First-principles data

[HSE06] tetragonal CoGe2O6 (space group P42/mnm, #136): theoretical direct gap Eg^dir = 1.93 eV
[HSE06] monoclinic Mg2O3Zn (space group C2/m, #12): theoretical direct gap Eg^dir = 5.36 eV
[HSE06] monoclinic N14O8Si15 (space group Pc, #7): theoretical direct gap Eg^dir = 4.98 eV
[HSE06+D3] YBiO4 (space group I41/a): theoretical direct gap Eg^dir = 2.80 eV, theoretical band gap in the presence of spin-orbit coupling = 2.81 eV, volumetric mass density = 7.86 g cm⁻³, energy above the convex hull of competing phases = 8 meV atom⁻¹
[HSEsol] tetragonal Ba2HHfLuO5 (space group P4/mmm, #123): theoretical direct gap Eg^dir = 4.86 eV, volumetric mass density = 8.03 g cm⁻³, energy above the convex hull of competing phases = 35 meV atom⁻¹
[HSE06] Ca2PbO4 (space group Fd-3m): theoretical direct gap Eg^dir = 2.34 eV, theoretical band gap in the presence of spin-orbit coupling = 2.35 eV; vs experiment: Ca2PbO4 (orthorhombic, Pbam): band gap 2.94 eV (powder)
[HSE06] monoclinic holmium digermanate (space group C2/m, #12) (remark: 4f levels left out): theoretical direct gap Eg^dir = 5.85 eV
[r²SCAN+U+rVV10] monoclinic O5SbV (space group P21, #4): theoretical direct gap Eg^dir = 2.94 eV
[HSE06] monoclinic CdMgO5Zn3 (space group P21/c, #14): theoretical direct gap Eg^dir = 2.60 eV, volumetric mass density = 5.18 g cm⁻³, energy above the convex hull of competing phases = 49 meV atom⁻¹
[HSE06] orthorhombic IrPdS2SbSn (space group Pca21, #29): theoretical direct gap Eg^dir = 0.87 eV, theoretical band gap in the presence of spin-orbit coupling = 0.90 eV
[r²SCANh] rhombohedral InMn2O6Ta (space group R3, #146): theoretical direct gap Eg^dir = 3.39 eV, volumetric mass density = 7.08 g cm⁻³, energy above the convex hull of competing phases = 20 meV atom⁻¹
[r²SCAN+rVV10] orthorhombic HfMgSc2Te6 (space group Fdd2, #43): theoretical direct gap Eg^dir = 0.37 eV
[HSE06] LiMg2AlTeSe3 (space group P-3m1): theoretical direct gap Eg^dir = 3.21 eV
[r2SCAN] cubic AlBaO6SrTa (space group F-43m, #216): theoretical direct gap Eg^dir = 4.15 eV
[HSE06] orthorhombic Ga3LaO7Sr (space group Cmm2, #35): theoretical direct gap Eg^dir = 5.04 eV, theoretical band gap in the presence of spin-orbit coupling = 5.04 eV
[HSE06] X1-lanthanum monosilicate: theoretical direct gap Eg^dir = 6.30 eV, theoretical band gap in the presence of spin-orbit coupling = 6.22 eV; vs experiment: optical gap 4.94 eV (undoped, indirect-allowed Tauc plot, diffuse reflectance)
[HSE06] triclinic Ge3KNa2S6 (space group P-1, #2): theoretical direct gap Eg^dir = 2.78 eV, theoretical band gap in the presence of spin-orbit coupling = 2.78 eV, volumetric mass density = 2.55 g cm⁻³, energy above the convex hull of competing phases = 14 meV atom⁻¹
[r²SCAN+rVV10] K3Zn6N5 (space group P63/mmc): theoretical direct gap Eg^dir = 0.80 eV
[HSE06] tetragonal O5SSeSm2Zr2 (space group P4/nmm, #129) (remark: 4f levels left out): theoretical direct gap Eg^dir = 2.66 eV, theoretical band gap in the presence of spin-orbit coupling = 2.49 eV
[HSE06] Ba2SrTeO6 (space group I4/m): theoretical direct gap Eg^dir = 5.49 eV
[HSE06] rhombohedral O12WY6 (space group R-3, #148): theoretical direct gap Eg^dir = 4.77 eV, theoretical band gap in the presence of spin-orbit coupling = 4.61 eV, volumetric mass density = 5.92 g cm⁻³, energy above the convex hull of competing phases = -14 meV atom⁻¹; vs experiment: O12WY6 (Fm-3m): density 6000 kg/m³, or 6 g/cm³
[HSE06] trigonal Al2S4V (space group P-3m1, #164): theoretical direct gap Eg^dir = 1.97 eV
[r2SCAN] orthorhombic CuO3Pt2 (space group Cccm, #66): theoretical direct gap Eg^dir = 0.73 eV
[r²SCAN+rVV10] tetragonal O2Sc2Te (space group I4/mmm, #139): theoretical direct gap Eg^dir = 2.06 eV
[HSE06] LaHfSbO6 (space group P312): theoretical direct gap Eg^dir = 5.25 eV
[HSE06] orthorhombic Cs4SeSnTe3 (space group Pnma, #62): theoretical direct gap Eg^dir = 2.22 eV, theoretical band gap in the presence of spin-orbit coupling = 2.09 eV
[r2SCAN] orthorhombic Be2SSe3Zn2 (space group Pmn21, #31): theoretical direct gap Eg^dir = 3.17 eV
[HSE06] MgGaAlON2 (space group Cmc21): theoretical direct gap Eg^dir = 3.16 eV
[HSE06] rhombohedral calcium hafnium oxide (space group R-3, #148): theoretical direct gap Eg^dir = 6.76 eV
[r2SCAN] full-Heusler AlFe2Ta: theoretical direct gap Eg^dir = 0.78 eV
[HSE06] MgAl2GeO6 (space group R3): theoretical direct gap Eg^dir = 6.44 eV
[HSE06] zinc-blende gallium monophosphide (space group F-43m, #216): theoretical direct gap Eg^dir = 2.79 eV, theoretical band gap in the presence of spin-orbit coupling = 2.23 eV; vs experiment: smallest direct gap 2.78 eV (E0 end point of the alloy series), band gap 2.24 eV (300 K)